First-principles data

| crystal | space group | observed | functional | B0 [GPa] |
|---|---|---|---|---|
| CaScGeH | P-6m2 | - | PET-OMAD-S (machine-learned potential) | 56 |
| NbZr3C4 | Pm-3m, cubic | - | DFT-PBEsol | 256 |
| MoSiC2 | P-4m2, tetragonal | - | DFT-PBEsol | 217 |
| NbTaC2 | P-6m2, hexagonal | - | PET-OMat-S (machine-learned potential) | 228 |
| InAlNSb | R3m | - | DFT-PBEsol | 71 |
| bcc V | - | bulk modulus = 158.9 GPa (X-ray diffraction in a diamond anvil cell) | DFT-PBEsol | 199 |
| defect chalcopyrite Ga2ZnS4 | - | - | PET-OMAD-S (machine-learned potential) | 46 |
| TiRu2Ta | P4/mmm | - | DFT-PBEsol | 254 |
| zinc-blende SnC | F-43m | - | PET-OMAD-S (machine-learned potential) | 128 |
| Al2CuRh | P4/mmm, tetragonal | - | DFT-PBEsol | 167 |
| NbTaC | P3m1, trigonal | - | DFT-PBEsol | 254 |
| zinc-blende CdTe | F-43m | bulk modulus = 42.4 GPa | DFT-PBEsol | 42 |
| TaKO3 | Pm-3m, cubic | bulk modulus = 230 GPa | DFT-PBEsol | 204 |
| Heusler InNi2Sc | - | - | PET-OMAD-S (machine-learned potential) | 128 |
| ZrScN2 | P4/mmm | - | DFT-PBEsol | 245 |
| SnInSc6C2 | Fm-3m, cubic | - | vdW-DF2 | 90 |